{"formula": "Zn3Hg3Se4Te2", "sg": "Cm", "case": "ε_biax = +0.8% in the (100) plane", "xc": "DFT-HSE06", "atomic volume [Å^3/atom]": 28.4}
{"formula": "NiMo3V4", "sg": "P4/mmm", "xc": "DFT-PBEsol", "atomic volume [Å^3/atom]": 13.5}
{"formula": "NiCaO3", "sg": "P63mc", "xc": "PET-OMAD-S (machine-learned potential)", "atomic volume [Å^3/atom]": 11.1}
{"formula": "In6AgAuNi4", "sg": "P2/m", "xc": "DFT-PBEsol", "atomic volume [Å^3/atom]": 18.5}
{"formula": "InCr2TaB4", "sg": "Pmmm", "xc": "PET-OMat-S (machine-learned potential)", "atomic volume [Å^3/atom]": 10.4}
{"formula": "Co3VB2", "sg": "P6/mmm", "xc": "OFR2", "atomic volume [Å^3/atom]": 9.3}
{"formula": "Sn2TeSe", "sg": "P-6m2", "xc": "DFT-r2SCAN", "atomic volume [Å^3/atom]": 30.3}
{"formula": "Al5Ga3As8", "sg": "Cm", "case": "+1.5% strain applied along the [001] axis", "xc": "DFT-r2SCAN", "atomic volume [Å^3/atom]": 23.0}
{"formula": "InCuAuHf", "sg": "F-43m", "xc": "DFT-r2SCAN", "atomic volume [Å^3/atom]": 17.7}
{"formula": "C10Br8", "sg": "P21/c", "observed": "C10Br8 (Pbcn): volume 20.44 Å³/atom (100 K, diffraction)", "xc": "rVV10", "remark": "doubtful: it relaxed to a cell whose proportions differ from the given one's by over 8%", "atomic volume [Å^3/atom]": 20.6}
{"formula": "B3AlN3Sb", "sg": "Pm", "xc": "DFT-r2SCAN", "atomic volume [Å^3/atom]": 11.7}
{"formula": "CuLa2N3", "sg": "Immm", "xc": "SevenNet-0 (machine-learned potential)", "atomic volume [Å^3/atom]": 15.1}
{"formula": "Cs2NaZnF6", "sg": "Fm-3m", "xc": "DFT-HSE06", "atomic volume [Å^3/atom]": 17.0}
{"formula": "LiBiBaSSe2", "sg": "Cmcm", "xc": "DFT-PBEsol", "atomic volume [Å^3/atom]": 25.6}
{"formula": "FeYB", "sg": "P4/nmm", "xc": "DFT-PBEsol", "atomic volume [Å^3/atom]": 15.6}
{"formula": "SnScH5", "sg": "Immm", "xc": "DFT-PBEsol", "atomic volume [Å^3/atom]": 12.7}
{"formula": "CoIrMo4Si2", "sg": "P-4m2", "xc": "DFT (LDA)", "atomic volume [Å^3/atom]": 13.4}
{"formula": "YTiVIr2", "sg": "I-4m2", "xc": "TM", "atomic volume [Å^3/atom]": 18.4}
{"formula": "Ag3In2", "sg": "P-3m1", "xc": "MACE-MPA-0 (machine-learned potential)", "atomic volume [Å^3/atom]": 22.1}
{"formula": "Ti2SSe3", "sg": "P21/m", "xc": "rVV10", "atomic volume [Å^3/atom]": 22.1}
{"formula": "IrMnMoGe", "sg": "F-43m", "xc": "DFT-r2SCAN", "remark": "doubtful", "atomic volume [Å^3/atom]": 14.0}
{"formula": "MgNa2I4", "sg": "Cmmm", "xc": "DFT-HSE06", "atomic volume [Å^3/atom]": 37.1}
{"formula": "AlSBr", "sg": "P21/m", "xc": "rev-vdW-DF2", "atomic volume [Å^3/atom]": 26.3}
{"formula": "CuSrTeO6", "sg": "P-31m", "xc": "DFT-r2SCAN", "atomic volume [Å^3/atom]": 14.1}